rhombohedral BAlSb<sub>2</sub> (space group #160), -0.5% biaxial strain in the (0001) plane; MACE-MPA-0 (machine-learned potential); volume 23.7 Å³ per atom
monoclinic SnSi<sub>3</sub>CGe<sub>3</sub> (space group #6), +3% biaxial strain in the (001) plane; DFT (r2SCAN); volume 20.8 Å³ per atom
Mg2CdZn2O5 (space group Imm2); vdW-DF-C09; volume 12.8 Å³ per atom
Mn2Hg2S3Se (space group R3m); MACE-MPA-0 (machine-learned potential) (remark: not the ground state); volume 25.6 Å³ per atom
tetragonal Ge<sub>2</sub>C (space group #119); SevenNet-0 (machine-learned potential) (remark: doubtful: it relaxed to a cell whose proportions differ from the given one's by over 8%); volume 15.1 Å³ per atom
tetragonal SnGe<sub>4</sub>O<sub>5</sub> (space group #139); MACE-MPA-0 (machine-learned potential) (remark: doubtful: it relaxed to a cell whose proportions differ from the given one's by over 8%); volume 16.2 Å³ per atom
stannite Cu2HgGeS4 (space group I-42m), +1.5% uniaxial strain along [110]; DFT (PBEsol); volume 19.6 Å³ per atom [measured: unstrained Cu2HgGeS4 (I-42m): volume 19.84 Å³/atom (diffraction)]
Ir2Ni2SiGe (space group P3m1); DFT (PBE); volume 13.1 Å³ per atom